Computed values

1. hexagonal SnSrZn (space group P6_3/mmc, #194): r2SCAN energy of formation -0.62 eV per atom
2. LiI3 (space group P42/m): r2SCAN energy of formation -0.67 eV per atom
3. monoclinic Fe3S4Se2 (space group P2_1/c, #14): r2SCAN energy of formation -0.42 eV per atom
4. Pt2ZrSn (space group P63/mmc): r2SCAN energy of formation -0.93 eV per atom
5. AsI3 (space group P63/mmc): r2SCAN+D4 energy of formation 0.02 eV per atom [experiment: AsI3 (D0_5, trigonal, R-3): formation enthalpy -58.2 kJ/mol (298 K)]
6. hexagonal Nb3Te4 (space group P6_3/m, #176): r2SCAN energy of formation -0.56 eV per atom
7. orthorhombic Be2Br6Mg (space group Pmm2, #25): rev-vdW-DF2 energy of formation -1.14 eV per atom
8. orthorhombic B6Be2CoLu2 (space group Cmmm, #65): r2SCAN energy of formation -0.53 eV per atom
9. trigonal Hf2PtSe6 (space group P-3m1, #164): r2SCAN+D4 energy of formation -1.18 eV per atom
10. monoclinic AlO4RbTi (space group Cm, #8): r2SCAN energy of formation -3.05 eV per atom
11. monoclinic Cu4K3Se4 (space group C2/m, #12): r2SCAN energy of formation -0.76 eV per atom
12. rhombohedral Ga3Nb2Zn3 (space group R-3m, #166): r2SCAN energy of formation -0.28 eV per atom
13. tetragonal AcSbTe (space group I4/mmm, #139): r2SCAN energy of formation -1.47 eV per atom
14. tetragonal CdKP (space group P4/nmm, #129): r2SCAN+rVV10 energy of formation -0.48 eV per atom
15. beta-Al2O5Ti: r2SCAN energy of formation -3.29 eV per atom [experiment: formation enthalpy -2607.1 kJ/mol (rhomb, 298 K)]
16. hexagonal Ga2La (space group P6/mmm, #191): r2SCAN energy of formation -0.81 eV per atom [experiment: formation enthalpy -207 kJ/mol, or -0.7151 eV/atom (298.15 K, liquid gallium solution calorimetry)]
17. hexagonal LaSiZn (space group P-6m2, #187): r2SCAN energy of formation -0.71 eV per atom
18. orthorhombic Rb3S4Ta (space group Pnma, #62): r2SCAN+rVV10 energy of formation -1.50 eV per atom
19. Ca4Pd7Ge6 (space group I4/mmm): r2SCAN energy of formation -0.70 eV per atom
20. cubic As4Cu3TaTi (space group P-43m, #215): r2SCAN energy of formation -0.17 eV per atom
21. rhombohedral BrSiY2 (space group R-3m, #166): r2SCAN energy of formation -1.20 eV per atom
22. Nb2NS2 (space group P-3m1): LDA energy of formation -1.28 eV per atom
23. hexagonal C3HfN6Zn (space group P-6c2, #188): r2SCAN energy of formation -0.38 eV per atom
24. trigonal F5Na3 (space group P-3m1, #164): r2SCAN energy of formation -2.19 eV per atom
25. orthorhombic F2OSn (space group Pnma, #62): r2SCAN+rVV10 energy of formation -2.34 eV per atom
26. ZnAlSbTe (space group R3m): r2SCAN energy of formation -0.41 eV per atom
27. orthorhombic Cd3I3P (space group Pmm2, #25): r2SCAN+rVV10 energy of formation -0.50 eV per atom
28. fcc H2Sc: r2SCAN energy of formation -0.75 eV per atom [experiment: formation enthalpy -200.4 kJ/mol, or -0.6923 eV/atom (CaF2 type, 298 K)]
29. Th2SbO3 (space group I4/mmm): r2SCAN energy of formation -3.30 eV per atom
30. cubic KO6W2 (space group Fm-3m, #225): r2SCAN energy of formation -2.35 eV per atom
31. Na8PdBi7Sb2 (space group P4/mmm): r2SCAN+rVV10 energy of formation -0.36 eV per atom
32. rhombohedral As2Pb3 (space group R-3m, #166): rev-vdW-DF2 energy of formation -0.03 eV per atom